Simulation summary

DFT (PBE) predicts that Fe$_5$Co$_2$ in Fmmm (ε$_{biax}$ = -1.2% in the (001) plane) has a lattice constant a of 2.803 angstrom, a b lattice parameter of 3.981 angstrom, a unit cell dimension c of 28.39 angstrom, a volumetric mass density of 8.325 g/cm^3, an average nearest-neighbour interatomic distance of 2.434 angstrom and a shortest Fe–neighbor distance in the first coordination shell of 2.434 angstrom.
Measurements on Nb2O5 (phase not stated) find a density of 4.55 g/cm³. r2SCAN meta-GGA gives Nb$_2$O$_5$ in Pmmn a lattice constant a of 3.821 angstrom, a b lattice parameter of 12.93 angstrom, a unit cell dimension c of 3.970 angstrom, a volumetric mass density of 4.500 g/cm^3, an average nearest-neighbour interatomic distance of 1.857 angstrom and a shortest O–neighbor distance in the first coordination shell of 1.780 angstrom.
Measurements on CaAuAs (P63/mmc) find a = 4.378, c = 7.939 Å (hexagonal, powder XRD). DFT (PBEsol) gives CaAuAs in P63/mmc a lattice constant a of 4.386 angstrom, a unit cell dimension c of 7.859 angstrom, a volumetric mass density of 7.913 g/cm^3, an average nearest-neighbour interatomic distance of 2.757 angstrom, a shortest Au–neighbor distance in the first coordination shell of 2.532 angstrom and a d$_{max}$ from Au to its first coordination shell of 2.532 angstrom.
DFT (PBEsol) predicts that Ba2SrTi3O9 in P4mm (+0.8% biaxial strain in the (001) plane) has a lattice constant a of 3.968 angstrom, a unit cell dimension c of 11.87 angstrom, a volumetric mass density of 5.775 g/cm^3, an average nearest-neighbour interatomic distance of 2.096 angstrom, a shortest O–neighbor distance in the first coordination shell of 1.844 angstrom and a d$_{max}$ from O to its first coordination shell of 1.987 angstrom.